Calculated properties

compound & symmetry & experiment & functional & volume [Å³ per atom] \\
\hline
BiAuSr & No. 187 & BiAuSr (P63/mmc): volume = 28.80 Å³/atom (diffraction) & r2SCAN+rVV10 & 30 \\